{"formula": "Ti₄SiC₂ (023) surface", "sg": "No. 63", "xc": "DFT-r2SCAN", "work function [eV]": 3.74}
{"formula": "Al₃YN₄", "sg": "No. 215", "xc": "the RPA on the bulk modulus (on r2SCAN's orbitals)", "bulk modulus by the RPA [GPa]": 164.5}
{"formula": "Ti₃O₄", "sg": "No. 139", "xc": "the RPA on the bulk modulus (on r2SCAN's orbitals)", "bulk modulus by the RPA [GPa]": 215}
{"formula": "SnBeAg₂Te₄", "sg": "No. 121", "xc": "HSE06 with spin-orbit coupling", "calculated band gap [eV]": 0.06}
{"formula": "FeAsO₃", "sg": "No. 62", "xc": "r2SCAN+U", "largest atomic moment [μB]": 3.97, "magnetisation [T]": 0.00, "lead of parallel spins over the best other order [meV per magnetic atom]": -106}
{"formula": "Th₃GeSi (010) surface", "sg": "No. 65", "xc": "DFT-r2SCAN", "surface energy [J/m2]": 1.50}
{"formula": "ordered Mg₀.₇₅Zn₀.₂₅S", "sg": "No. 31", "xc": "DFT-r2SCAN", "energy of formation [eV/atom]": -1.48}
{"formula": "CrSCl", "sg": "No. 59", "xc": "DFT-HSE06", "calculated least direct gap [eV]": 1.88}
{"formula": "Mg₂BaS₃ (103) surface", "sg": "No. 71", "xc": "DFT-r2SCAN", "surface energy [J/m2]": 0.63}
{"formula": "Nb₅Sb₄", "sg": "No. 87", "xc": "DFT-r2SCAN", "density [g/cm³]": 8.18, "energy above competing phases [meV/atom]": -24, "cohesive energy [eV/atom]": 5.07, "states at Fermi level [per eV per atom]": 0.46, "expt.": "density 8.17 g/cm³"}
{"formula": "CuAlTe2", "sg": "I-42d", "xc": "HSE06+D3", "energy of formation [eV/atom]": -0.41}
{"formula": "MnGa4", "sg": "Pnnm", "case": "(210) surface", "xc": "DFT-r2SCAN", "surface energy [J/m2]": 0.64}
{"formula": "BaSc2(SeO3)4", "sg": "P-1", "xc": "DFT-HSE06", "calculated least direct gap [eV]": 5.61}
{"formula": "β-MoMgO₄ (010) surface", "xc": "DFT-r2SCAN", "surface energy [J/m2]": 0.45}
{"formula": "AlScCO", "sg": "No. 186", "xc": "AFQMC on the volume (with the RPA's size correction)", "bulk modulus by AFQMC [GPa]": 190, "volume by AFQMC [Å³ per atom]": 11.60, "correction by AFQMC to the volume [%]": 0.0, "expt.": "AlScCO (R-3m): volume 11.55 Å³/atom (293 K, diffraction)"}
{"formula": "alpha-VSr₂O₄", "xc": "DFT-r2SCAN", "density [g/cm³]": 5.27, "energy above competing phases [meV/atom]": -8, "cohesive energy [eV/atom]": 5.85, "states at Fermi level [per eV per atom]": 0.26}
{"formula": "Fe8Pt", "sg": "I4/mmm", "case": "(102) surface", "xc": "DFT-r2SCAN", "surface energy [J/m2]": 2.34}
{"formula": "AlGaCdSe₄", "sg": "No. 82", "xc": "r2SCAN+rVV10", "net moment [μB/atom]": 0.00}
{"formula": "ZnErAsO (102) surface", "sg": "No. 129", "xc": "DFT-r2SCAN", "remark": "4f levels left out", "ionization energy [eV]": 3.88}
{"formula": "K2HgGeSe4", "sg": "I-42m", "xc": "DFT-r2SCAN", "bulk modulus [GPa]": 24}
{"formula": "Mg₃SrSi₄O₁₂", "sg": "No. 5", "xc": "DFT-r2SCAN", "density [g/cm³]": 3.47, "energy above competing phases [meV/atom]": 32, "cohesive energy [eV/atom]": 6.08}
{"formula": "RbScO2", "sg": "P63/mmc", "xc": "DFT-r2SCAN", "volume [Å³/atom]": 14.6, "expt.": "volume 14.63 Å³/atom (diffraction)"}
{"formula": "hexagonal Co₂Ge", "sg": "No. 194", "xc": "DFT-r2SCAN", "density [g/cm³]": 9.16, "energy above competing phases [meV/atom]": 138, "cohesive energy [eV/atom]": 4.38, "states at Fermi level [per eV per atom]": 0.62, "expt.": "density 8.91 g/cm³ (hexagonal, theoretical)"}
{"formula": "Ca₂SCl₂", "sg": "No. 164", "xc": "DFT-r2SCAN", "bulk modulus [GPa]": 19}
{"formula": "Ir₂Y₂Si (111̄) surface", "sg": "No. 15", "xc": "DFT-r2SCAN", "surface energy [J/m2]": 1.35}
{"formula": "Mn₂₃Dy₆", "sg": "No. 225", "xc": "DFT-r2SCAN", "remark": "4f moments left out", "net moment [μB/atom]": 1.20, "expt.": "saturation moment per atom 1.78 μB"}
{"formula": "Ni₄Ti₃As₄ (121) surface", "sg": "No. 71", "xc": "DFT-r2SCAN", "work function [eV]": 4.48}
{"formula": "MoSc₂O₆", "sg": "No. 136", "xc": "the RPA on a reaction (on r2SCAN's orbitals, with some energies from r2SCAN)", "remark": "from its rivals", "mean voltage with Li down to 0.05 V by the RPA [V]": 1.88}
{"formula": "Nb₇LaO₁₂", "sg": "No. 14", "xc": "DFT-HSE06", "calculated band gap [eV]": 1.21}
{"formula": "Ca2ZnSi", "sg": "P21/m", "xc": "DFT-r2SCAN", "bulk modulus [GPa]": 45}
{"formula": "wurtzite-stannite CdLi₂GeS₄", "xc": "an optimally tuned hybrid (PBE-based)", "tuned share of exact exchange at short range [%]": 33.8, "spread of the Wannier function that it's tuned on [Å²]": 1.88}
{"formula": "Ga₃Co₂Ti₃", "sg": "No. 189", "xc": "DFT-r2SCAN", "bulk modulus [GPa]": 145}